Simulation summary

Calculations on a sheet of SnSSe with DFT (PBE) yield a lattice constant a of 3.790 Å, a lattice constant b of 6.550 Å, a mean distance to the nearest neighbour of 2.652 Å and a height between the outermost atoms of 3.256 Å.
Calculations on Ti3NbSe8 in Pm-3m (at 4.5 GPa) with DFT (PBEsol) yield a lattice constant a of 6.174 Å, a density of 6.127 g/cm³, a mean distance to the nearest neighbour of 2.671 Å and a mean distance from the Ti site to its 8 nearest neighbours of 2.671 Å.
Calculations on PbGe5C2 in P3m1 (at 4 GPa) with DFT (PBEsol) yield a lattice constant a of 3.238 Å, a lattice constant c of 14.85 Å, a density of 7.319 g/cm³, a mean distance to the nearest neighbour of 2.213 Å, a shortest distance from Pb to its first shell of neighbours of 2.869 Å and a longest distance from Pb to its first shell of neighbours of 3.238 Å.
With PBE+U, we obtain for Sr4VRe2O12 in R-3 a lattice constant a of 5.606 Å and a lattice constant c of 27.13 Å.
Calculations on Er2TbFe in Pnma, orthorhombic with DFT (PBE) yield a lattice constant a of 7.016 Å, a lattice constant b of 9.105 Å and a lattice constant c of 6.226 Å.
With PBE+U, we obtain for PbCoTaO5 in C2/c, monoclinic a lattice constant a of 6.924 Å, a lattice constant b of 9.474 Å, a lattice constant c of 7.592 Å and a β of the conventional cell of 113.5 °.
With DFT (PBEsol), we obtain for Pd3Bi2S2 in R-3m, rhombohedral a lattice constant a of 6.049 Å, a lattice constant c of 13.39 Å, a density of 9.408 g/cm³ and a mean distance to the nearest neighbour of 2.487 Å.
With DFT (PBEsol), we obtain for InAlO3 in R32, rhombohedral (uniaxially strained by +2.25% along [0001]) a lattice constant a of 5.166 Å, a lattice constant c of 13.91 Å, a density of 5.880 g/cm³, a mean distance to the nearest neighbour of 1.981 Å, a shortest distance from Al to its first shell of neighbours of 1.930 Å and a longest distance from Al to its first shell of neighbours of 1.996 Å.
Calculations on YNbO4 (yttrium niobate) in I-4m2, tetragonal (uniaxially strained by +1% along [110]) with DFT (PBEsol) yield a lattice constant a of 4.000 Å, a lattice constant c of 10.91 Å, a density of 4.675 g/cm³, a mean distance to the nearest neighbour of 2.008 Å, a shortest distance from Y to its first shell of neighbours of 2.144 Å and a longest distance from Y to its first shell of neighbours of 2.144 Å. When unstrained YNbO4 (C2/c) is measured, the density is 5.52 g/cm³.
With r2SCAN meta-GGA, we obtain for pyrite copper disulfide (uniaxially strained by -3% along [111]) a lattice constant a of 5.759 Å, a density of 4.445 g/cm³, a mean distance to the nearest neighbour of 2.149 Å, a shortest distance from Cu to its first shell of neighbours of 2.424 Å, a longest distance from Cu to its first shell of neighbours of 2.460 Å and a mean transverse strain of 0.824 %. Measurements on CuS2 (pyrite, Pa-3) find a = 5.79 Å (synthesized under high pressure). Measurements on unstrained CuS2 (pyrite type, Pa-3) find a density of 4.24 g/cm³.
Calculations on Li2FeTe2 in P-4m2, tetragonal (FM ordering) with DFT (PBE) yield a lattice constant a of 4.399 Å, a lattice constant c of 6.651 Å, a density of 4.192 g/cm³ and a mean distance to the nearest neighbour of 2.724 Å.
With DFT (PBEsol), we obtain for TiPbCSn in P3m1 (at 4 GPa) a lattice constant a of 3.339 Å, a density of 8.233 g/cm³, a mean distance to the nearest neighbour of 2.364 Å, a shortest distance from Sn to its first shell of neighbours of 2.098 Å and a longest distance from Sn to its first shell of neighbours of 2.111 Å.
With r2SCAN meta-GGA, we obtain for GeSi4C4Sn in P3m1, trigonal a lattice constant a of 3.315 Å, a lattice constant c of 13.87 Å, a density of 4.424 g/cm³, a mean distance to the nearest neighbour of 1.935 Å, a shortest distance from C to its first shell of neighbours of 1.857 Å and a longest distance from C to its first shell of neighbours of 2.094 Å.
With DFT (PBEsol), we obtain for RbLuSbI in R3m, rhombohedral (at a pressure of 4 GPa) a lattice constant a of 4.305 Å, a lattice constant c of 24.27 Å, a density of 6.510 g/cm³, a mean distance to the nearest neighbour of 3.061 Å and a mean distance from the Sb site to its 3 nearest neighbours of 2.854 Å.
Calculations on SnSi5 in P3m1, trigonal (-1% equibiaxial strain in (0001)) with DFT (PBE) yield a lattice constant a of 3.962 Å, a lattice constant c of 9.891 Å, a density of 3.200 g/cm³, a mean distance to the nearest neighbour of 2.395 Å, a shortest distance from Sn to its first shell of neighbours of 2.516 Å and a longest distance from Sn to its first shell of neighbours of 2.615 Å.
Calculations on marcasite-type OsAs2 with DFT (PBE) yield a lattice constant a of 5.477 Å, a lattice constant b of 6.255 Å, a lattice constant c of 3.051 Å, a density of 10.80 g/cm³ and a mean distance to the nearest neighbour of 2.468 Å. In experiments on it, a = 5.412, b = 6.19, c = 3.013 Å (diffraction, on the paper's own axes) and the density is 11.191 g/cm³ (loellingite).
With r²SCAN+D3(BJ), we obtain for MoReS4 in C2/m, monoclinic (uniaxially strained by +1% along [001]) a lattice constant a of 25.09 Å, a lattice constant b of 3.138 Å, a lattice constant c of 5.564 Å, a density of 6.375 g/cm³, a mean distance to the nearest neighbour of 2.383 Å and a shortest distance from S to its first shell of neighbours of 2.367 Å.
Calculations on InGaN2 in Pmn2_1, orthorhombic with DFT (PBE) yield a lattice constant a of 3.387 Å, a lattice constant b of 5.945 Å, a lattice constant c of 5.479 Å, a density of 6.398 g/cm³, a mean distance to the nearest neighbour of 2.013 Å and a shortest distance from Ga to its first shell of neighbours of 1.949 Å.
With r2SCAN meta-GGA, we obtain for Ti3MoAl8 in Amm2, orthorhombic (uniaxially strained by -1.5% along [100]) a lattice constant a of 7.769 Å, a lattice constant b of 3.907 Å, a lattice constant c of 12.15 Å, a density of 4.101 g/cm³, a mean distance to the nearest neighbour of 2.689 Å and a shortest distance from Ti to its first shell of neighbours of 2.689 Å.
With DFT (PBE), we obtain for TiMo2 in Fmmm, orthorhombic (uniaxially strained by -2% along [010]) a lattice constant a of 3.168 Å, a lattice constant b of 4.478 Å, a lattice constant c of 13.37 Å, a density of 8.395 g/cm³, a mean distance to the nearest neighbour of 2.719 Å and a shortest distance from Ti to its first shell of neighbours of 2.743 Å.
With r2SCAN meta-GGA, we obtain for ZrCo6Ge3Si3 in P-6m2, hexagonal (uniaxially strained by -0.8% along [1-100]) a lattice constant a of 4.921 Å, a lattice constant c of 7.563 Å, a density of 7.784 g/cm³, a mean distance to the nearest neighbour of 2.373 Å, a shortest distance from Zr to its first shell of neighbours of 2.580 Å and a longest distance from Zr to its first shell of neighbours of 3.100 Å.
Calculations on HfSSe in P-3m1, trigonal with PBE+D3(BJ) yield a lattice constant a of 3.661 Å, a lattice constant c of 11.82 Å, a density of 7.009 g/cm³, a mean distance to the nearest neighbour of 2.605 Å, a shortest distance from S to its first shell of neighbours of 2.553 Å and a longest distance from S to its first shell of neighbours of 2.553 Å. In the lab, HfSSe (P-3m1) shows a = 3.694 Å (CdI2 type).
With PBE+D3(BJ), we obtain for Nb2O3Se in P3m1, trigonal a lattice constant a of 3.065 Å, a lattice constant c of 10.44 Å, a density of 6.117 g/cm³, a mean distance to the nearest neighbour of 2.172 Å, a shortest distance from O to its first shell of neighbours of 2.052 Å and a longest distance from O to its first shell of neighbours of 2.332 Å.
With DFT (PBE), we obtain for CdPbS2 in P4/mmm, tetragonal (at a pressure of 4 GPa) a lattice constant a of 4.004 Å, a lattice constant c of 5.649 Å, a density of 7.036 g/cm³, a mean distance to the nearest neighbour of 2.824 Å, a shortest distance from S to its first shell of neighbours of 2.824 Å and a longest distance from S to its first shell of neighbours of 2.831 Å.
With r2SCAN meta-GGA, we obtain for Mn2SeSO8 in Amm2 (-1% biaxial strain in the (001) plane) a lattice constant a of 6.716 Å, a lattice constant b of 5.389 Å, a lattice constant c of 8.243 Å, a density of 3.885 g/cm³, a mean distance to the nearest neighbour of 1.650 Å and a shortest distance from Se to its first shell of neighbours of 1.634 Å.
Calculations on xenotime-type scandium orthophosphate (uniaxially strained by -1.5% along [110]) with DFT (PBEsol) yield a lattice constant a of 6.565 Å, a lattice constant c of 5.798 Å, a density of 3.720 g/cm³, a mean distance to the nearest neighbour of 1.644 Å, a shortest distance from O to its first shell of neighbours of 1.544 Å and a longest distance from O to its first shell of neighbours of 1.544 Å. When unstrained ScPO4 (I41/amd) is measured, a = 6.574, c = 5.791 Å (diffraction). When unstrained ScPO4 (tetragonal, I41/amd) is measured, the density is 3.7 g/cm³.
With r2SCAN meta-GGA, we obtain for W3MoGe2Si6 in C2/m, monoclinic (-1% equibiaxial strain in (100)) a lattice constant a of 8.556 Å, a lattice constant b of 3.207 Å, a lattice constant c of 12.41 Å, a density of 9.782 g/cm³, a mean distance to the nearest neighbour of 2.591 Å and a shortest distance from Si to its first shell of neighbours of 2.580 Å.
Calculations on NiAg in R-3m, rhombohedral (+1% equibiaxial strain in (11-20)) with DFT (PBE) yield a lattice constant a of 2.756 Å, a lattice constant c of 13.35 Å, a density of 9.537 g/cm³, a mean distance to the nearest neighbour of 2.719 Å, a shortest distance from Ag to its first shell of neighbours of 2.719 Å and a longest distance from Ag to its first shell of neighbours of 2.756 Å.
With DFT-LDA, we obtain for Ta2O5 (tantala) in C2/m, monoclinic (-1% equibiaxial strain in (001)) a lattice constant a of 7.004 Å, a lattice constant b of 7.470 Å, a lattice constant c of 3.803 Å, a density of 8.057 g/cm³, a mean distance to the nearest neighbour of 1.905 Å and a shortest distance from Ta to its first shell of neighbours of 1.884 Å. As measured, unstrained Ta2O5 (phase not stated) has a density of 8.2 g/cm³ (given as specific gravity).
With DFT (PBEsol), we obtain for CuTaS3 in Pnma, orthorhombic (+1% equibiaxial strain in (001)) a lattice constant a of 9.484 Å, a lattice constant b of 3.509 Å, a lattice constant c of 11.60 Å, a density of 5.861 g/cm³, a mean distance to the nearest neighbour of 2.276 Å and a shortest distance from Ta to its first shell of neighbours of 2.299 Å. In experiments on CuTaS3 (Pnma), a = 9.49, b = 3.53, c = 11.82 Å (diffraction, on the paper's own axes).
Calculations on Ti3Ta5C4 in P3m1, trigonal (-2% equibiaxial strain in (0001)) with r2SCAN meta-GGA yield a lattice constant a of 3.009 Å, a lattice constant c of 19.98 Å, a density of 11.62 g/cm³, a mean distance to the nearest neighbour of 2.276 Å, a shortest distance from Ta to its first shell of neighbours of 2.140 Å and a longest distance from Ta to its first shell of neighbours of 3.023 Å.
With DFT (PBE), we obtain for Dy3Fe12Pd8Si6 in Fm-3m, cubic a lattice constant a of 11.96 Å.